Task: estimate the DFT (PBEsol) result for trigonal ScInGa2N4 (space group P3m1, #156).
Answer: volume 13 Å³ per atom

Task: estimate the DFT (r2SCAN) result for rhombohedral Ga2Al3P3As2 (space group R3m, #160) (+1% biaxial strain in the (0001) plane).
Answer: calculated smallest direct gap 1.682 eV

Task: estimate the SevenNet-l3i5 (machine-learned potential) result for tetragonal In3Sc2Au2Zn (space group P-4m2, #115).
Answer: lowest optical phonon at the zone centre (negative if imaginary) 19.05 cm⁻¹

Q: What does GFN1-xTB (tight binding) give for orthorhombic GaAs (space group Cmc2_1, #36)?
A: The volume is 24 Å³ per atom.
When GaAs (F-43m) is measured, the volume is 22.59 Å³/atom (diffraction).

Task: estimate the DFT (PBEsol) result for orthorhombic Ge3Pb3C2 (space group Pmm2, #25) (remark: without LO-TO splitting).
Answer: highest zone-center phonon 664 cm⁻¹

Q: What does hybrid DFT (HSE06) give for tetragonal SrAl2S4 (space group I422, #97)?
A: The volume is 24 Å³ per atom.

Q: What does MACE-MPA-0 (machine-learned potential) give for Pt4Ag6LiAu (space group I4/mmm)?
A: The shear modulus (Hill average) is 39.78 GPa, the Young's modulus (Hill average) is 106.7 GPa, the elastic constant C11 is 143.2 GPa, the elastic constant C12 is 105.0 GPa, the elastic constant C13 is 92.30 GPa and the elastic constant C33 is 142.6 GPa.

Q: What does GFN1-xTB (tight binding) give for tetragonal Pb3SnSe4 (space group P4/mmm, #123) (remark: without LO-TO splitting)?
A: The highest zone-center phonon is 181 cm⁻¹.

Task: estimate the OFR2 result for HfZrMoN3 (space group P63mc).
Answer: volume 11 Å³ per atom

Q: What does hybrid DFT (HSE06) give for rhombohedral In3GaTe6 (space group R3, #146)?
A: The density of states within about 0.2 eV of the Fermi level is 0.104 states/eV per atom.

Q: What does DFT (r2SCAN) give for tetragonal Hf2Sn (space group I4/mmm, #139) (on the lattice of Ti2Sn)?
A: The lowest optical phonon at the zone centre (negative if imaginary) is 177.0 cm⁻¹, the resistivity from phonons at 300 K (in the basal plane) is 34.58 μΩ cm, the resistivity from phonons at 300 K (along c) is 18.65 μΩ cm, the electron-phonon coupling constant λ is 0.191 and the electrons' mean free path at 300 K is 11.96 nm.

Task: estimate the PET-MAD-S 1.6 (machine-learned potential) result for tetragonal CaCu2SiS4 (space group I-42m, #121) (remark: without LO-TO splitting).
Answer: highest zone-center phonon 504 cm⁻¹

Task: estimate the PET-OMat-S (machine-learned potential) result for Al4PAs3 (space group P3m1).
Answer: elastic constant C44 34.90 GPa, Poisson's ratio (Hill average) 0.249, Vickers hardness (empirical estimate) 6.237 GPa, longitudinal speed of sound in a polycrystal 6.114 km/s, transverse speed of sound in a polycrystal 3.535 km/s and elastic Debye temperature 411.8 K

Task: estimate the hybrid DFT (HSE06) result for BaHgBiH (space group P4/nmm).
Answer: calculated band gap 0.0 eV

Q: What does DFT (PBEsol) give for monoclinic Ga3SnCN3 (space group Pm, #6) (remark: doubtful)?
A: The static dielectric constant is 12.

Q: What does GAM give for tetragonal Hf2CO (space group P4/nmm, #129)?
A: The bulk modulus is 191 GPa.

Q: What does r2SCAN+SOC give for rhombohedral CaC6 (space group R-3m, #166)?
A: The density of states within about 0.2 eV of the Fermi level is 0.192 states/eV per atom.

Task: estimate the hybrid DFT (HSE06) result for TiW (space group Imma) (on the lattice of TiV).
Answer: density of states within about 0.2 eV of the Fermi level 0.800 states/eV per atom and mean Fermi velocity 4.498 10⁵ m/s

Task: estimate the PET-OMat-S (machine-learned potential) result for orthorhombic Ba2Bi3 (space group Immm, #71).
Answer: formation energy -0.7 eV per atom

Task: estimate the DFT (r2SCAN) result for tetragonal Mn2Ni3Cu (space group P4/mmm, #123).
Answer: volume 12 Å³ per atom

Q: What does vdW-DF-C09 give for monoclinic MoWOF8 (space group Cm, #8) (remark: doubtful: the cells may be in different spin or electronic states, so their differences needn't come from the stated change)?
A: The energy of mixing from W2OF8 and Mo2OF8 in the C2/m structure is -25.16 meV/atom.

Q: What does DFT (LDA) give for trigonal Zr3TiIn2C2 (space group P3m1, #156) (remark: doubtful: it includes the strain energy of another functional's geometry)?
A: The formation energy is -0.8 eV per atom.

Task: estimate the EAM (force field) result for tetragonal PdAg8 (space group I4/mmm, #139) (remark: without LO-TO splitting).
Answer: highest zone-center phonon 158 cm⁻¹

Q: What does DFT (r2SCAN) give for wurtzite-stannite Cu2HgGeS4?
A: The formation energy is -0.4 eV per atom.

Task: estimate the hybrid DFT (HSE06) result for rhombohedral CsSnP (space group R3m, #160).
Answer: calculated band gap 1.0 eV

Task: estimate the PBEsol on HSE06 bands+SOC result for rutile GeO2 (+0.8% uniaxial strain along [001]).
Answer: electron mobility at 300 K (mean over directions) 452.9 cm²/(V s), electron mobility at 300 K (along the stress) 560.7 cm²/(V s) and electron mobility at 300 K (across the stress, on average) 399.0 cm²/(V s)

Task: estimate the DFT (r2SCAN) result for tetragonal Ba2ZnIn (space group P4/mmm, #123).
Answer: density of states within about 0.2 eV of the Fermi level 0.726 states/eV per atom, mean Fermi velocity 3.931 10⁵ m/s, Drude plasma energy (mean over directions) 3.364 eV, Drude plasma energy (in the basal plane) 2.840 eV, Drude plasma energy (along c) 4.222 eV and resistivity times mean free path, ρλ (mean over directions) 23.24 10⁻¹⁶ Ω m²

Task: estimate the MACE-MPA-0 (machine-learned potential) result for tetragonal LaZnSi (space group I4_1md, #109).
Answer: elastic constant C44 53.49 GPa, Poisson's ratio (Hill average) 0.204, longitudinal speed of sound in a polycrystal 4.829 km/s, transverse speed of sound in a polycrystal 2.945 km/s and elastic Debye temperature 343.5 K

Q: What does N12-SX give for orthorhombic Li2SrSnTe2Se2 (space group Fmm2, #42)?
A: The calculated smallest direct gap is 1.749 eV.

Q: What does DFT (r2SCAN) give for tetragonal SrSiAs2 (space group I-42d, #122)?
A: The mean electronic relative permittivity is 9.403 and the long-wavelength refractive index (mean over directions) is 3.066.

Q: What does DFT (LDA) give for monoclinic Mo3S4SeTe (space group Cm, #8) (at 4 GPa)?
A: The volume is 18 Å³ per atom.

Task: estimate the B3PW91 result for PdP2 (space group C2/c).
Answer: calculated smallest direct gap 1.828 eV